{"compound": "Sc2InGaO6", "space_group": "R3", "method": "PBEsol", "lowest optical phonon frequency at Γ (imaginary shown as negative) [cm-1]": 150.5}
{"compound": "Nb2WRuO8", "space_group": "Cmm2", "method": "PBE", "volume per atom [Å^3/atom]": 11.5}
{"compound": "In2Ga2P3Sb", "space_group": "Amm2", "method": "LAK", "calculated smallest direct gap [eV]": 0.263}
{"compound": "Y2GaIn2As", "space_group": "Amm2", "system": "at 0.5 GPa", "method": "PBE", "longest center-to-vertex distance in the As coordination polyhedron [Å]": 3.262, "ΔV/V0 [%]": -0.796}
{"compound": "2H-Si", "system": "under uniaxial strain of +2.4% in the [1-100] direction", "method": "SCC-DFTB (tight binding)", "elastic strain energy [meV per atom]": 5.803, "longitudinal stress in uniaxial tension (+) or compression (−) [GPa]": 3.808}
{"compound": "NaCrO2", "space_group": "C2/m", "system": "-1.5% (001) biaxial strain", "method": "PBEsol", "longest center-to-vertex distance in the Cr coordination polyhedron [Å]": 1.994, "strain perpendicular to the (001) plane [%]": 0.938}
{"compound": "Ba2YPaO6", "space_group": "Fm-3m", "system": "at p = 5 GPa", "method": "PBEsol", "remark": "doubtful", "electron effective mass m* [m_0]": 7.33}
{"compound": "CsCl-type LaAg", "space_group": "Pm-3m", "observed": "bulk modulus = 48.9 GPa (270 K, from measured elastic constants)", "method": "revPBE+D3(BJ)", "K0 [GPa]": 56}
{"compound": "WTiSeTe3", "space_group": "P3m1", "system": "at p = 3 GPa", "method": "r²SCAN", "calculated band gap Eg [eV]": 0.00}
{"compound": "hcp Co", "space_group": "P6_3/mmc", "system": "at p = 10 GPa", "method": "PBEsol", "ΔV/V0 [%]": -3.603}
{"compound": "Hf3ZrO8", "space_group": "Pmm2", "system": "at p = 6 GPa", "method": "LDA", "volume per atom [Å^3/atom]": 10.3}
{"compound": "ZnCdO2", "space_group": "P4/mmm", "system": "+2.4% (100) biaxial strain", "method": "SCAN", "electronic DOS in a window of about ±0.2 eV centered on the Fermi energy [states/eV per atom]": 0.069, "elastic strain energy [meV per atom]": 9.728, "mean in-plane stress (negative in compression) [GPa]": 5.711}
{"compound": "orthorhombic Co2P", "system": "under uniaxial strain of -1.5% in the [001] direction", "observed": "unstrained Co2P (Pnma): volume = 10.92 Å³/atom (diffraction)", "method": "SevenNet-0 (machine-learned potential)", "volume per atom [Å^3/atom]": 10.6}
{"compound": "θ-Al2O3", "space_group": "C2/m", "observed": "band gap = 7.4 eV (θ)", "method": "HSE06@PBE", "calculated band gap Eg [eV]": 6.50}
{"compound": "PbGeO3", "space_group": "Cm", "system": "-2% uniaxial strain along [100]", "method": "LDA", "longest center-to-vertex distance in the O coordination polyhedron [Å]": 2.144, "average lateral strain [%]": 0.154}
{"compound": "TaOBr3", "space_group": "C2/m", "method": "rVV10", "ΔHf [eV per atom]": -1.75}
{"compound": "delta′-Ti2N", "system": "under biaxial strain of -2.4% in the (001) plane, other dimensions fixed", "method": "GFN1-xTB (tight binding)", "elastic strain energy [meV per atom]": 18.43, "mean in-plane stress (negative in compression) [GPa]": -11.66}
{"compound": "rock-salt NaF", "space_group": "Fm-3m", "observed": "band gap = 11.9 eV", "method": "HSE06", "calculated band gap Eg [eV]": 8.68}
{"compound": "Au2O3I", "space_group": "R-3m", "method": "PBEsol", "volume per atom [Å^3/atom]": 16.9}
{"compound": "Ta2Nb3C5", "space_group": "P-6m2", "method": "PBEsol", "volume per atom [Å^3/atom]": 11.3}
{"compound": "ScGaN2", "space_group": "P4/mmm", "system": "under biaxial strain of +1% in the (100) plane, other dimensions fixed", "method": "PET-OMAD-S (machine-learned potential)", "elastic strain energy [meV per atom]": 3.494, "mean in-plane stress (negative in compression) [GPa]": 5.282}
{"compound": "AuCuSn2", "space_group": "P-6m2", "method": "PET-OMat-S (machine-learned potential)", "C44 [GPa]": 28.36}
{"compound": "Sb2S2Te", "space_group": "I4/mmm", "system": "at p = 4.5 GPa", "method": "PBE+D3(BJ)", "volume per atom [Å^3/atom]": 23.0}
{"compound": "VMoN2", "space_group": "P3m1", "method": "PBEsol", "a [Å]": 2.782, "cell length c [Å]": 10.91, "calculated density [g/cm3]": 7.947, "mean NN distance [Å]": 2.088, "smallest first-neighbour distance of vanadium [Å]": 2.058, "longest center-to-vertex distance in the V coordination polyhedron [Å]": 2.082}